First-principles data

Q: What does r²SCAN give for CTe6Zr8 (space group C2/m, monoclinic) (without spin polarization)?
A: The volume is 25.9 Å^3/atom.

Task: estimate the HSE result for RbSr3Cu11CoO16 (space group Cm).
Answer: volume 14.2 Å^3/atom

Task: estimate the r2SCAN+rVV10 result for BiMo2O10 (space group P2_1/m, monoclinic).
Answer: volume 14.1 Å^3/atom
As measured, it has a volume of 14.95 Å³/atom (diffraction).

Task: estimate the r2SCAN+U result for Mn2O20Ta6Zn3 (space group P1, triclinic).
Answer: volume 11.9 Å^3/atom

Task: estimate the GGA-PBEsol result for Ga3Ni4PbZn (space group P4/nmm, tetragonal).
Answer: volume 13.7 Å^3/atom

Task: estimate the r²SCAN result for silicon ditelluride (space group I-43m, cubic).
Answer: volume 43.2 Å^3/atom

Task: estimate the r²SCAN result for BaLa4NiS4 (space group Cmcm, orthorhombic).
Answer: volume 26.6 Å^3/atom

Task: estimate the r²SCAN result for La3GdO4Cl4 (space group Pmm2).
Answer: volume 19.1 Å^3/atom